Calculated properties

CuBiSe2 [R3m] / HSE06 / formation enthalpy -0.29 eV per atom; vs expt.: CuBiSe2 (phase not stated): formation enthalpy -105.9 kJ/mol (298 K, EMF)
monoclinic Nb$_{2}$TaS$_{6}$H$_{3}$ [Cm] / SevenNet-0+D3(BJ) (machine-learned potential) / formation enthalpy -0.94 eV per atom
tetragonal Lu$_{2}$NBi [P4/nmm] / r2SCAN / cell volume per atom 21.8 A^3/atom
monoclinic Li$_{3}$ClIBr [Cc] / r2SCAN / cell volume per atom 25.8 A^3/atom
V3MoSi2Ge2 [Pmm2] / SCAN+rVV10 / calculated band gap E$_{g}$ 0.00 eV
LaAuSn [P63/mmc] / PBEsol / ρ$_{0λ}$ along c 98.07 10⁻¹⁶ Ω m²
orthorhombic ZrGeO$_{4}$ [Cmmm] / PBEsol (remark: without LO-TO splitting) / highest Γ-point phonon frequency 781 cm-1; vs expt.: ZrGeO4 (I41/a): highest zone-centre phonon 802 cm⁻¹ (powder, Raman spectroscopy)
tetragonal ZrS$_{2}$ [I4/m] / GFN1-xTB (tight binding) / cell volume per atom 26.9 A^3/atom
rhombohedral Li$_{2}$NaP [R3m] / TASK / effective mass of electrons 0.31 m₀
tetragonal GaAsO$_{4}$ [I$\bar{4}$] / HSE06 / calculated E$_{g}$^dir 5.793 eV
rhombohedral In$_{4}$Cu$_{2}$Ni [R$\bar{3}$m] / optB86b-vdW (remark: doubtful: it includes the strain energy of another functional's geometry) / formation enthalpy 0.02 eV per atom
tetragonal Co$_{2}$Sc$_{3}$Mg [P4/mmm] / r2SCAN+rVV10 / near-Fermi-level density of states (DOS, window half-width ≈ 0.4 eV) 0.429 states/eV per atom / spin polarization ratio near the Fermi energy 47.43 % / largest local spin magnetic moment μ$_{spin}$ 1.274 μB
Zn3Ag3Al2 [P-62m] / r2SCAN / formation enthalpy 0.07 eV per atom
hexagonal NiGdAs [P6$_{3}$/mmc] / SevenNet-0 (machine-learned potential) / isotropic shear modulus μ (Hill approximation) 30.15 GPa / isotropic Young's modulus in the Voigt–Reuss–Hill (VRH) scheme 82.21 GPa / elastic constant C$_{11}$ 165.9 GPa / elastic constant C$_{12}$ 107.4 GPa / elastic constant C$_{13}$ 72.53 GPa / elastic constant C$_{33}$ 108.5 GPa
rhombohedral AlCdSbSe [R3m] / revTPSS (remark: doubtful: it includes the strain energy of another functional's geometry) / formation enthalpy -0.35 eV per atom
trigonal CdSbAs [P3m1] / optB86b-vdW / near-Fermi-level density of states (DOS, window half-width ≈ 0.2 eV) 0.389 states/eV per atom / mean Fermi speed 8.054 10⁵ m/s
triclinic SrBa$_{3}$N$_{4}$Br$_{2}$ [P1] / r2SCAN-L / near-Fermi-level density of states (DOS, window half-width ≈ 0.2 eV) 0.487 states/eV per atom
trigonal Al$_{2}$Pt$_{2}$LaCd [P$\bar{3}$m1] / PBEsol / elastic constant C$_{33}$ 119.9 GPa / elastic constant C$_{44}$ 35.61 GPa / ν$_{VRH}$ 0.337 / polycrystalline P-wave velocity 4.058 km s⁻¹ / polycrystalline shear wave velocity 2.012 km s⁻¹ / Debye temperature Θ$_{D}$ from the average sound velocity 250.1 K
Heusler AlRu$_{2}$Nb, +0.5% (001) biaxial strain / PBEsol / lowest zone-centre optic mode frequency (negative when imaginary) 198.4 cm-1
cubic TaW$_{3}$ [Pm$\bar{3}$n] / MS2 (remark: doubtful: it includes the strain energy of another functional's geometry) / formation enthalpy 0.13 eV per atom
rhombohedral SnPb$_{2}$Br$_{6}$ [R$\bar{3}$m], under 1 GPa pressure / r2SCAN+rVV10 / lowest zone-centre optic mode frequency (negative when imaginary) 19.69 cm-1
β-Sn [I4$_{1}$/amd], +1% strain along the [001] axis, no transverse cell relaxation / PBEsol / lowest zone-centre optic mode frequency (negative when imaginary) 43.59 cm-1
Sc3PTe2 [I4/mmm] / PBEsol / formation enthalpy -1.33 eV per atom
rhombohedral RhRbCs$_{2}$F$_{6}$ [R$\bar{3}$] / PBEsol / static k value 8.6